compound, space group, functional, result, expt.
Cs2LiAuCl6, I4/mmm, r2SCAN+rVV10, absolute value of the nuclear quadrupole coupling constant of lithium 0.317 MHz; maximum lithium nuclear quadrupole resonance (NQR) frequency 0.159 MHz, -
RbCuZrTeS2, No. 63, r2SCAN+rVV10, volume per atom 26.3 Å³ per atom, -
KCu2VSe4, No. 40, DFT-r2SCAN, electron effective mass for density of states calculations 5.3 m_e; effective density of states in the conduction band at 300 K 3.1e+20 cm^-3; energy difference between the first and second conduction bands 0.00 eV; hole eff. mass 1.2 m_e; density-of-states mass md* for holes 1.7 m_e; effective density of states at the valence band edge at 300 K 5.7e+19 cm^-3, -
CaZn3Ga2, No. 71, DFT-r2SCAN, ρλ product along the least favorable axis 25.3 ×10⁻¹⁶ Ω m², -
Pd2ZnAl2, No. 127, DFT-r2SCAN, unscreened Drude plasma energy 5.37 eV; smallest principal Drude plasma energy ħω_p 5.24 eV; ħω of the lowest plasmon 16.49 eV; absorptance averaged over the solar spectrum in the opaque limit 38 %; visible light transmission (VLT) through a 10 nm film 15 %; spectral width of the hyperbolic regime 0.00 eV, -
Rb2MnSiTe4, No. 121, r2SCAN+rVV10, electron effective mass 0.49 m_e, -
CaZr4Rh5, No. 123, DFT-r2SCAN, wavelength of the dip in reflectivity 510 nm; R_min at the reflectivity dip 36 %, -
CsCeSnSe3, No. 11, r2SCAN+rVV10, volume per atom 36.3 Å³ per atom, -
Ag4NiF6, No. 128, r2SCAN+U, electron effective mass 0.47 m_e, -
Rb2Li2SnO4, No. 12, r2SCAN shifted to the HSE06 gap, refractive index n (λ → ∞) 1.79; optical dielectric constant 3.20; index of refraction at 589 nm 1.82; Δn (long-wavelength limit) 0.028; birefringence at 589 nm 0.029; Abbe coefficient 39, -
ScIrGe, P-62m, DFT-r2SCAN, formation energy per atom -1.03 eV/atom, -
V5Re4, I4/mmm, DFT-r2SCAN, interband ε2 averaged over 800–2500 nm 38, -
La6RhIr3, No. 11, DFT-r2SCAN, average atomic basin volume of lanthanum from Bader analysis 25.3 Å3; average atomic basin volume of rhodium from Bader analysis 32.6 Å3; average atomic basin volume of iridium from Bader analysis 34.3 Å3, -
Sc5O6, C2/m, DFT-r2SCAN, optical reflectivity R at 450 nm 39 %; optical reflectivity R at 550 nm 69 %; optical reflectivity R at 633 nm 75 %; optical reflectivity R at 650 nm 76 %, -
Ti2MnB2, No. 127, DFT-r2SCAN, real part of the dielectric function at 633 nm 14; Im(ε) at 633 nm 26, -
monoclinic LaMn7O12, -, r2SCAN+U, net magnetization 1.40 μB per atom, "net moment 0.2 μB/atom (a remanent moment, at a low temperature, by magnetisation measurements, on a polycrystal)"